Computed values

Compound; Symmetry; Theory; Remark; Result; expt.
Sc2Si; I4/mcm, tetragonal; r²SCAN; -; bulk modulus B0 79 GPa; -
Cr3Nb5Se20; Pm; r2SCAN+rVV10; -; formation energy -0.79 eV per atom; -
CaYNi; Cmcm, orthorhombic; r²SCAN; -; bulk modulus B0 38 GPa; -
Nb8Mo7SbO32; Fmmm; r2SCAN+U; -; "density 5.86 g/cm^3; energy relative to competing phases 44 meV atom⁻¹; DOS at the Fermi level 0.02 per eV per atom"; -
CaAu2Si(110) slab; Cmcm, orthorhombic; r²SCAN; -; γ_surf 0.89 J m-2; -
Mn3Fe3Ge2; P-6m2, hexagonal; r²SCAN; -; "maximum magnetic moment on an individual atom 3.55 μ_B; Js 1.19 T; Fermi-level spin polarization magnitude 27 %; E(lowest non-FM order) − E(FM) -11 meV per magnetic atom"; -
Mg3Rh2Hg; P4/mmm, tetragonal; r²SCAN; -; "modulus of rigidity 50 GPa; Young's modulus of elasticity 129 GPa"; -
langasite-type Ba3Zn3(TeO6)(PO4)2; -; r²SCAN; -; bulk modulus B0 88 GPa; -
Be2Pb2AsP3; C2, monoclinic; HSE06; -; calculated Eg 0.55 eV; -
ZnWN2; P63/mmc, hexagonal; r²SCAN; -; net magnetic moment μ 0.00 μ_B/atom; -
alpha-cristobalite silica; -; r2SCAN+rVV10; -; formation energy -3.04 eV per atom; formation enthalpy = -3.138 eV/atom (298 K)
Sc5Ga2Te2; Cmce, orthorhombic; r²SCAN; -; net magnetic moment μ 0.33 μ_B/atom; -
double perovskite Sr2LaBiO6; -; r²SCAN; -; "depth of the hole polaron level 1.64 eV; EST(h⁺) 0.518 eV"; -
TiNb2AlB8; P6/mmm; r²SCAN; -; net magnetic moment μ 0.00 μ_B/atom; -
LaAg5F8; I-4m2, tetragonal; a fit to the RPA's screening (on r2SCAN's bands); -; screening wave vector 1.40 Å⁻¹; -
Cs2Mg3SnP4; P-3m1, trigonal; HSE06; -; net magnetic moment μ 0.00 μ_B/atom; -
ZrSeS2(001) slab; P21/m, monoclinic; r2SCAN+rVV10; -; γ_surf 0.16 J m-2; -
Ca3Zn2Ga3; Cmcm, orthorhombic; r²SCAN; -; net magnetic moment μ 0.00 μ_B/atom; -
BaCa2Ga2Al3; P63/mmc; r2SCAN+rVV10; -; formation energy -0.48 eV per atom; -
Pr15SbI16O80; C2, monoclinic; r²SCAN; -; "density 5.54 g/cm^3; energy relative to competing phases 84 meV atom⁻¹"; -
gadolinium chloride; P63/m, hexagonal; r²SCAN; the magnetic order is undecided; "maximum magnetic moment on an individual atom 6.98 μ_B; Js 0.83 T; E(lowest non-FM order) − E(FM) 0.0 meV per magnetic atom"; saturation magnetisation = 0.845 T (maximum (low-temperature limit) value)
Mg2MnGa3; Cmcm; r2SCAN, with faces that a learned potential relaxed and DFT didn't; -; formation energy of a 5 nm nanoparticle from MLIP-relaxed slabs (no DFT relaxation) -0.063 eV per atom; -
V3SeCl7(0001) slab; P3m1, trigonal; r²SCAN; -; γ_surf 0.03 J m-2; -
Zn24NbV15O64; Cm; r²SCAN; -; net magnetic moment μ 0.00 μ_B/atom; -